First-principles data

PBEsol predicts that NaHV<sub>2</sub>O<sub>6</sub> (space group R3, rhombohedral) has a density of 3.422 g/cm³, a mean distance to the nearest neighbour of 1.690 Å, a lattice constant a of 4.768 Å, a lattice constant c of 16.41 Å and a mean distance from the Na site to its 3 nearest neighbours of 2.335 Å. PBEsol predicts that LiOH (lithium hydroxide) (space group R3m, rhombohedral) (-3% uniaxial strain along [0001]) (remark: without LO-TO splitting) has a highest zone-center phonon of 3548 cm-1. As measured, unstrained LiOH (P4/nmm) has a highest zone-centre phonon of 3678 cm⁻¹ (powder, infrared absorption). PET-MAD-S 1.6 (machine-learned potential) predicts that GeSSe (space group P3m1) (remark: doubtful: it includes the strain energy of another functional's geometry) has a formation energy of -0.2 eV/atom. PBE predicts that TiW (space group Cmmm, orthorhombic) (+1.6% biaxial strain in the (010) plane) has a lattice constant a of 3.224 Å, a lattice constant b of 4.479 Å, a lattice constant c of 4.559 Å, a density of 11.69 g/cm³, a mean distance to the nearest neighbour of 2.759 Å and a shortest distance from W to its first shell of neighbours of 2.759 Å. PBE predicts that LaScSi2O7 (space group C2) (on the lattice of LuScSi2O7) has a mean distance to the nearest neighbour of 1.722 Å and a mean distance from the La site to its 6 nearest neighbours of 2.390 Å. PET-OMat-S (machine-learned potential) predicts that α-sodium iridate has a volume of 12 Å³/atom. PBEsol predicts that CdHgZn2Se4 (space group P3m1) has an elastic constant C44 of 15.67 GPa. rSCAN gives GaAlNAs (space group P3m1, trigonal) (-2% biaxial strain in the (0001) plane) a density of states within about 0.2 eV of the Fermi level of 0.104 states/eV per atom.